Al4NP2As in No. 25 by B3LYP -> calculated smallest direct gap 2.149 eV
Cs3Rb2CuSb2 in No. 166 by rev-vdW-DF2 -> calculated smallest direct gap 1.160 eV
BaLuO6Br in P312, at 3 GPa by PBEsol+D3 -> calculated smallest direct gap 0.738 eV
Rb6Au2IBr3 in C2 by DD-r²SCANH -> calculated smallest direct gap 5.281 eV
ordered Sn0.25Si0.75 in No. 44, ε_[001] = +0.8%, uniaxial by M08-HX -> calculated smallest direct gap 2.853 eV
boron monosulfide in No. 42 by rVV10 -> calculated smallest direct gap 3.111 eV
Ga2NAs in No. 115 by r2SCAN (remark: doubtful: the gap is so narrow that the bands may be crossed or inverted) -> calculated smallest direct gap 0.143 eV
HgSiN2 in I-42d by PBEsol -> calculated smallest direct gap 1.287 eV
B4CO4 in No. 82 by HSE06 -> calculated smallest direct gap 7.359 eV
ordered Al0.5Ga0.5SbO4 in No. 3, +1% (001) biaxial strain, out-of-plane dimension fixed by HSE06 -> calculated smallest direct gap 3.514 eV
trirutile zinc tantalate, [001] axis strained by +3%, remaining dimensions unchanged by DD-r²SCANH -> calculated smallest direct gap 4.949 eV; vs lab value: unstrained ZnTa2O6 (Pbcn): band gap = 4.36 eV
Ca6HfO8 in No. 225 by HISS -> calculated smallest direct gap 6.736 eV
ScBiO3 in R-3 by PBEsol -> calculated smallest direct gap 2.211 eV
CaS in P63/mmc, +1% uniaxial strain along [11-20] by HSE06 -> calculated smallest direct gap 3.946 eV; vs lab value: unstrained CaS (Fm-3m): smallest direct gap = 5.34 eV
paraguanajuatite (bismuth(III) selenide), [11-20] axis strained by +2.4%, remaining dimensions unchanged by HSE06+D3(BJ) -> calculated smallest direct gap 0.575 eV, energy relative to the unstrained cell 4.604 meV/atom, uniaxial stress, positive in tension 2.201 GPa; vs lab value: unstrained Bi2Se3 (tetradymite, R-3m): band gap = 0.27 eV (298 K)
Al3BP3As in No. 25, under biaxial strain of -0.75% in the (001) plane by r2SCAN -> calculated smallest direct gap 1.101 eV
LaLuCu2O2Se2 in No. 99, ε_[100] = -2.4%, uniaxial by PBEsol+D3(BJ) -> calculated smallest direct gap 0.914 eV
Ga6N5As in No. 157 by HSE06 -> calculated smallest direct gap 2.181 eV, hole mass (harmonic mean over directions) 0.445 m_e
Hf2TiS5Se in Cm, +1.5% uniaxial strain along [100] by RS-DDH -> calculated smallest direct gap 1.118 eV
PbMgSnS3 in No. 156 by HSE06 -> calculated smallest direct gap 0.882 eV
CdBe2S2Se in No. 21 by PBEsol -> calculated smallest direct gap 1.881 eV
ordered Ga1.5Al0.5NP in No. 8, [010] axis strained by +1.5%, remaining dimensions unchanged by HSE06 -> calculated smallest direct gap 0.924 eV, energy relative to the unstrained cell 2.494 meV/atom, uniaxial stress, positive in tension 3.429 GPa
Na2SiN2 in No. 12 by HSE06 -> calculated smallest direct gap 1.288 eV
Mg3Hg2ZnS6 in No. 156 by HISS+SOC -> calculated smallest direct gap 2.076 eV, hole mass (harmonic mean over directions) 0.490 m_e